Computed values

HfTiW2Si4 [Pm, no. 6] | PBEsol | formation energy per atom: -0.42 eV/atom
Ga2AlP3 [P3m1, no. 156], on the lattice of Ga2AlAs3 | PBE | arithmetic mean of the Voigt and Reuss shear moduli: 42.79 GPa | modulus of elasticity (Hill average): 95.80 GPa | c11: 103.7 GPa | c12: 14.06 GPa | c13: 8.29 GPa
LaScAl2O6 [P-3m1, no. 164] | PW91 | electron effective mass m*: 0.42 m_0
CuScSi2O6 [C2/c] | MACE-MPA-0 (machine-learned potential) | lowest optical-branch frequency at the BZ center (negative for an imaginary mode): 53.07 cm^-1
3R-MoS2 [R3m, no. 160], +0.8% uniaxial strain along [11-20] | GW (G0W0 from PBE) | calculated E_g^dir: 2.267 eV
Cu2AlGaO4 [P-3m1, no. 164] | PBEsol | compression modulus: 174 GPa
LiMo3Se6 [P-3m1, no. 164] | GFN1-xTB (tight binding) (remark: doubtful: it relaxed to a cell whose proportions differ from the given one's by over 8%; without LO-TO splitting) | highest Γ-point phonon frequency: 342 cm^-1
rutile (TiO2), +2.4% biaxial strain in the (110) plane | GW (G0W0 from PBE) | calculated band gap: 2.92 eV [measured: unstrained TiO2 (rutile, P42/mnm): band gap = 3.05 eV (crystalline)]
ZrPCl [P3m1, no. 156] | GW (G0W0 from PBE) | calculated E_g^dir: 2.506 eV
NbWMo2S8 [P3m1, no. 156], +0.75% uniaxial strain along [1-100] | PBE+D3(BJ) (remark: doubtful) | density of states within about 0.4 eV of the Fermi energy: 0.187 states/eV per atom
cubic K2TeCl6, at 1 GPa | PET-OMat-S (machine-learned potential) | atomic volume: 29.0 Å3/atom [measured: K2TeCl6 (Fm-3m) at ambient pressure: volume = 28.96 Å³/atom (diffraction)]
Ga6N5P [P-6m2, no. 187] | PBE+D3 | calculated band gap: 0.26 eV
HfSiC2 [P3m1, no. 156] | PET-MAD-S 1.6 (machine-learned potential) | arithmetic mean of the Voigt and Reuss shear moduli: 72.88 GPa | modulus of elasticity (Hill average): 191.3 GPa | c11: 308.1 GPa | c12: 89.45 GPa | c13: 89.13 GPa | c33: 386.8 GPa
In4C2Sn [R3m, no. 160] | rev-vdW-DF2 | length of lattice vector a: 3.590 Å | c: 40.96 Å | mass density: 6.562 g/cm3 | mean distance to the closest neighbouring atom: 2.503 Å | minimum first-shell distance around Sn: 2.925 Å | longest center-to-vertex distance in the Sn coordination polyhedron: 2.925 Å
MgCdZn2O4 [P3m1, no. 156], P3m1 order with 40% unlike pairs | PBE | length of lattice vector a: 3.363 Å | c: 10.96 Å | mass density: 5.126 g/cm3 | mean distance to the closest neighbouring atom: 2.017 Å
Sc5AlN6 [R32, no. 155] | PBEsol | electron effective mass m*: 0.41 m_0
CSi3O8 [P3m1, no. 156] | RPBE (remark: doubtful: it includes the strain energy of another functional's geometry) | formation energy per atom: -1.95 eV/atom
HfZrSn2Se8 [C2, no. 5], -2% biaxial strain in the (010) plane | PET-MAD-S 1.6+D3(BJ) (machine-learned potential) | atomic volume: 30.7 Å3/atom
ordered W0.75Mo0.25Se2 [P-6m2, no. 187], +3% uniaxial strain along [11-20] | HSE06@PBE (remark: doubtful: the k-points may have missed a band edge, or a crossing of bands) | calculated band gap: 1.31 eV
NbCr4MoC6 [P-6m2, no. 187] | PET-OMat-S (machine-learned potential) | compression modulus: 333 GPa
ReMn5Pt2 [Amm2] | MACE-MPA-0 (machine-learned potential) | compression modulus: 123 GPa
MnFe2Pd4Ni5 [Pmm2] | PBE (remark: doubtful: it includes the strain energy of another functional's geometry) | formation energy per atom: -0.08 eV/atom
MnPtNi2 [P2/m] | PBE | average distance from the Mn site to its 12 nearest neighbors: 2.635 Å
TiMo [Pm-3m, no. 221] | WC | total density of states (TDOS) at E_F: 1.896 states/eV per atom | mean Fermi velocity ⟨v_F⟩: 4.123 10⁵ m/s
TiSnNbSe6 [Cm, no. 8] | r2SCAN | density of states within about 0.2 eV of the Fermi energy: 0.300 states/eV per atom
SnGeSSe [Pm, no. 6], -1.5% biaxial strain in the (001) plane | r2SCAN+rVV10 | reciprocal of the direction-averaged inverse hole effective mass: 0.298 m_0 | energy difference ΔE with respect to the unstrained lattice: 3.060 meV/atom | average in-plane stress (σ_xx + σ_yy)/2 (tensile > 0): -1.407 GPa
ordered W0.25Mo0.75S2 [Pmm2, no. 25], +1% biaxial strain in the (010) plane | mBJ | calculated E_g^dir: 1.439 eV
CrNi4 [I4/m, no. 87], on the lattice of NbNi4 | PBEsol | density of states within about 0.2 eV of the Fermi energy: 1.403 states/eV per atom | spin polarization around the Fermi energy: 3.72 %
rock-salt YAs | LDA | atomic volume: 23.1 Å3/atom [measured: volume = 24.21 Å³/atom (diffraction)]
Sr2HfGeO6 [Fm-3m], on the lattice of Sr2HfSnO6 | revTPSS | calculated band gap: 3.42 eV
In2GaAlN4 [Pm, no. 6], +5.4% shear strain between [001] and [010] | PBE | mean distance to the closest neighbouring atom: 1.987 Å | minimum first-shell distance around N: 1.900 Å | longest center-to-vertex distance in the N coordination polyhedron: 2.206 Å
Ni [Im-3m, no. 229] | LDA | magnetization M: 0.56 μB per atom [measured: Ni (bcc, Im-3m): saturation moment per atom = 0.52 μB (film under 3.5 nm thick on GaAs(001))]